Simulation summary

Pt₇Ge [Fm3̄m] (-2% uniaxial strain along [110]) was studied in GGA-PBEsol, where its average volume per atom equals 14.9 Å^3/atom.
BiCl₃ [Pmmn] was studied in DFT-LDA, where its average volume per atom equals 26.2 Å^3/atom. Measurements on BiCl3 (Pna21) find a volume of 27.58 Å³/atom (diffraction).
ZrBa₂GeO₆ [I4/mmm] was studied in N12, where its average volume per atom equals 12.9 Å^3/atom.
Within r²SCAN, CdNi₆Ta [P4/mmm] is found to have an average volume per atom of 12.3 Å^3/atom.